orthorhombic Cu3SnF8 (No. 21); DFT (r2SCAN); mean atomic volume: 14 Å³/atom
monoclinic Ca2ZnOsO6 (No. 14); DFT (r2SCAN); mean atomic volume: 12 Å³/atom
hexagonal NH4Ti(C2O4)2·2H2O (No. 181); r2SCAN+U+rVV10; mean atomic volume: 10 Å³/atom; vs lab value: volume 10.49 Å³/atom (298 K, diffraction)
tetragonal CrTi4N5 (No. 139); DFT (r2SCAN); mean atomic volume: 9 Å³/atom
Cu5AgAu2 (Pbam); DFT (r2SCAN); mean atomic volume: 14 Å³/atom
trigonal Y3CuAu2 (No. 164); DFT (r2SCAN); mean atomic volume: 22 Å³/atom
trigonal CmCuZnP2 (No. 156); DFT (r2SCAN); mean atomic volume: 18 Å³/atom
monoclinic Ra2YAg5S6 (No. 12); DFT (r2SCAN); mean atomic volume: 24 Å³/atom